Computed values

compound; symmetry; case; theory; remark; V/N [Å³ per atom]; experiment
AsCeS; P4/nmm; -; MACE-MPA-0 (machine-learned potential); -; 21.8; -
AlSnZn6; R-3m; -; DFT (PBE); -; 18.1; -
AsINiPt; P3m1; -; DFT (PBEsol); -; 18.9; -
Cu2Ni; I4/mmm; -; DFT (PBEsol); -; 11.0; -
NbTi3Si4; Pmmm; -; PET-OMat-S (machine-learned potential); -; 15.1; -
ordered Tl3Ta0.5Nb0.5O4; Amm2; -; RPBE; -; 22.6; -
ordered PdNiGe0.5Si1.5; Pm; -1% biaxial strain in the (001) plane; MACE-MPA-0 (machine-learned potential); -; 13.6; -
LiPt; P-6m2; -; PET-OMat-S (machine-learned potential); -; 13.9; volume = 13.62 Å³/atom (diffraction)
Ca2Cl2CrO2; I4/mmm; -; SevenNet-0 (machine-learned potential); not the ground state; 17.4; -
BiGa2O6Y; R3; -; DFT (PBE); -; 12.2; -
Ge2HfN8Si3; C2; -; MACE-MPA-0 (machine-learned potential); -; 11.2; -
LaO7Ta2Tl; P4/mmm; -; SevenNet-l3i5 (machine-learned potential); -; 15.7; -